Within DFT (PBEsol), Ni2SnSb (No. 57) (remark: without LO-TO splitting) is found to have a highest zone-center phonon frequency of 283 cm-1.
Within hybrid DFT (HSE06), an InRhO3(001) slab (No. 62) (7.9 Å slab) is found to have a computed smallest direct gap of 2.131 eV.
The (100) surface of Pb3Sn2SSe4 (I4/mmm) (6.4 Å film) was studied in DFT-LDA (remark: doubtful: it includes the strain energy of another functional's geometry), where its surface energy equals 0.63 J/m2.
Ta2Mo4RuIr (No. 47) was studied in hybrid DFT (HSE06), where its volume equals 15.6 Å³/atom.
Within r2SCAN+SOC, an Y2Pd2In(100) slab (No. 127) (3.8 Å slab) is found to have a work function of 3.21 eV.
Substitutional N on the O site (N_O) (next to 1 Ge, 1 Hf and 1 Sn) in HfSnGe2O8 (No. 12) (substitution level 1/24) was studied in DFT (r2SCAN), where its substitution energy equals 4.84 eV.
CrCo4Rh4 (No. 8) was studied in MS-PBEl, where its net magnetic moment equals 1.15 μB/atom.
Within DFT (PBEsol), substitutional Sn on the Sb site (Sn_Sb) (next to 3 Pt) in Ba2PtCuSb2 (No. 187) (substitution level 1/8) is found to have a density of states within about 0.4 eV of the Fermi level of 0.420 states/eV per atom.
The neutral Ag vacancy (V_Ag) in AgTaO3 (No. 167) (relative to the pure elements, supercell of 40 atoms) was studied in MACE-MPA-0 (machine-learned potential), where its formation energy equals 0.06 eV.
The neutral Ge vacancy (V_Ge) in Mg2SnGeN4 (No. 7) (relative to the pure elements, supercell of 32 atoms) was studied in DFT (PBEsol), where its formation energy equals 9.91 eV.
Within hybrid DFT (HSE06), Hf substituting for Zn in ilmenite-type ZnSnO3 (R-3) (1 in 8) is found to have a computed widest gap near the Fermi level of 2.152 eV and a computed gap between filled and empty levels of 1.610 eV. Experiment gives undoped ZnSnO3 (R-3) an optical gap of 3.7 eV (at an unstated temperature, by optical absorption).
RbKMn2F6 (No. 121) was studied in DFT (r2SCAN) (remark: not the ground state; doubtful: it includes the strain energy of another functional's geometry), where its formation energy equals -3.02 eV/atom.